Compound & Space group & Case & Theory & Remark & Result & experiment \\
\hline
GeSi7C2 & R3m & -3% biaxial strain in the (0001) plane, other dimensions held & DFT-r2SCAN & - & softest optical mode frequency at q = 0 (negative if unstable) 79.03 1/cm & - \\
InB$_{4}$N$_{4}$P & R3m, rhombohedral & - & DFT (LDA) & doubtful: it includes the strain energy of another functional's geometry & formation enthalpy -0.49 eV/atom & - \\
HgCdTe$_{2}$ & Pmc2$_{1}$, orthorhombic & - & B3LYP & - & calculated direct band gap 0.945 eV & - \\
Pt2InSn & P4/mmm & - & PET-OMAD-S (machine-learned potential) & - & C44 15.76 GPa; isotropic Poisson ratio (VRH) 0.454; polycrystalline longitudinal elastic wave velocity v$_{l}$ 3.305 km/s; transverse acoustic velocity v$_{T}$ in polycrystalline form 0.960 km/s; elastic-constant Debye temperature T$_{D}$ 124.5 K & - \\
ZnAl$_{2}$SeS$_{3}$ & Cm, monoclinic & - & DFT-PBEsol & - & volume per atom 21.0 Å3/atom & - \\
Ga$_{3}$PAsSb & Imm2, orthorhombic & - & DFT-r2SCAN & doubtful & average ε$_{∞}$ 12.25; κ$_{l}$,avg (300 K) 23.69 W/m·K; Tr(κ$_{L}$)/3 at room temperature with zero isotopic mass variance 24.25 W/m·K; polarization-averaged long-wavelength refractive index 3.500 & - \\
chalcopyrite AgTlSe2 & I-42d & -2.25% biaxial strain in the (100) plane & AM05 & - & softest optical mode frequency at q = 0 (negative if unstable) 20.11 1/cm & - \\
PdPtNi$_{2}$Ge$_{2}$ & P4mm, tetragonal & - & PET-OMat-S (machine-learned potential) & without LO-TO splitting & highest-frequency Γ mode without LO–TO splitting 280 1/cm & - \\
R-Nb2O5 & C2/m & -2% uniaxial strain along [010] & TM & - & E$_{strain}$ 3.940 meV per atom; σ (uniaxial, tension positive) -4.280 GPa & - \\
NiAuSn$_{2}$ & P$\bar{3}$m1, trigonal & - & DFT (LDA) & - & volume per atom 18.8 Å3/atom & - \\
GdNi$_{4}$In & F$\bar{4}$3m, cubic & - & SevenNet-0 (machine-learned potential) & - & volume per atom 14.7 Å3/atom & - \\
In$_{2}$Al$_{3}$N$_{5}$ & I$\bar{4}$m2, tetragonal & - & DFT (LDA) & - & volume per atom 12.0 Å3/atom & - \\
Ca3Ga2Sb4 & C2/c & - & DFT-PBEsol & - & Voigt–Reuss–Hill shear modulus 19.72 GPa; E$_{VRH}$ 50.60 GPa; isotropic Poisson ratio (VRH) 0.283; polycrystalline longitudinal elastic wave velocity v$_{l}$ 3.686 km/s; transverse acoustic velocity v$_{T}$ in polycrystalline form 2.029 km/s; elastic-constant Debye temperature T$_{D}$ 219.8 K & - \\
MnIr$_{3}$ & P4/mmm, tetragonal & +2.25% biaxial strain in the (110) plane & DFT-PBEsol & not the ground state & DOS within ~0.4 eV of E$_{F}$ 1.037 states/eV per atom; largest normal-mode wavenumber at the simulation cell's Brillouin-zone center 235.2 1/cm; largest atomic spin magnetic moment 2.579 Bohr magnetons; E$_{strain}$ 28.02 meV per atom; average in-plane stress (tensile positive) 14.02 GPa & - \\
W$_{2}$AuPd$_{3}$ & Pmm2, orthorhombic & +2.4% uniaxial strain along [001], other dimensions held & DFT-r2SCAN & - & softest optical mode frequency at q = 0 (negative if unstable) 68.07 1/cm & - \\
Ta5Rh & Cmmm & - & DFT-HSE06 & - & calculated VBM–CBM gap 0.00 eV & - \\
MgZnSi & F$\bar{4}$3m, cubic & on the lattice of MgZnGa & DFT-r2SCAN & - & bulk resistivity at room temperature 23.9 uOhm cm & - \\
KGeBi & R3m & - & SG4 & without LO-TO splitting & highest-frequency Γ mode without LO–TO splitting 194 1/cm & - \\
CaAg$_{2}$GeS$_{4}$ & I222, orthorhombic & +1.5% uniaxial strain along [100], other dimensions held & GW (G0W0 from HSE06) & - & calculated VBM–CBM gap 1.65 eV & - \\
HfV$_{3}$Pt$_{4}$ & I4mm, tetragonal & - & DFT-r2SCAN & doubtful: the cell and its end members may not have kept one structure & energy relative to the composition-weighted average of HfPt and VPt in their P4/nmm forms 42.38 meV per atom & - \\
TaNbW$_{3}$ & I4mm, tetragonal & - & DFT-HSE06 & - & calculated VBM–CBM gap 0.00 eV & - \\
Ni2In & Fd-3m & - & DFT-HSE06 & doubtful: it includes the strain energy of another functional's geometry & formation enthalpy 0.02 eV/atom & - \\
HfV$_{2}$N & P4/nmm, tetragonal & - & DFT-r2SCAN & - & DOS within ~0.2 eV of E$_{F}$ 0.826 states/eV per atom & - \\
Pt$_{4}$Se$_{3}$S & I$\bar{4}$2m, tetragonal & - & SG4 & - & Voigt–Reuss–Hill shear modulus 23.26 GPa; E$_{VRH}$ 65.74 GPa; largest normal-mode wavenumber at the simulation cell's Brillouin-zone center 384.5 1/cm; energy relative to the composition-weighted average of PtS and PtSe in their P42/mmc forms 14.91 meV per atom; isotropic Poisson ratio (VRH) 0.413 & - \\
CoGe2 & Fm-3m & - & mBEEF & doubtful: it includes the strain energy of another functional's geometry & formation enthalpy -0.18 eV/atom & - \\
β-Sn & I41/amd & +1% uniaxial strain along [100] & DFT-PBEsol & - & volume per atom 26.9 Å3/atom & unstrained Sn (I41/amd): volume = 27.06 Å³/atom (298 K, diffraction) \\
YZrSnC & P$\bar{3}$m1, trigonal & - & DFT-PBEsol & doubtful & 300 K lattice-scattering resistivity in the basal plane 23.40 uOhm cm; dimensionless electron–phonon coupling λ$_{el}$-ph 0.334; conduction-electron mean free path at room temperature 6.390 nm & - \\
SrCa2P2 & P-3m1 & - & DFT-HSE06 & - & lattice constant a 4.699 Å; unit-cell parameter c 7.491 Å; theoretical density 2.663 g/cm³; mean nearest-neighbor separation 2.920 Å; average distance from Sr to its 6 nearest neighbors 3.276 Å & - \\
Y2ScAlS6 & R3 & - & r2SCAN+D3(BJ) & - & CBM effective mass 1.19 m0 & - \\
SrMn$_{2}$NAs & Cmcm, orthorhombic & on the lattice of CaMn2NAs & SOGGA & - & largest atomic spin magnetic moment 2.023 Bohr magnetons & - \\
SrCa2Cd3O6 & C2/m & - & DFT-PBEsol & - & volume per atom 13.7 Å3/atom & - \\
AlBP$_{2}$ & P$\bar{4}$m2, tetragonal & at 8 GPa & DFT-r2SCAN & without LO-TO splitting & highest-frequency Γ mode without LO–TO splitting 712 1/cm & - \\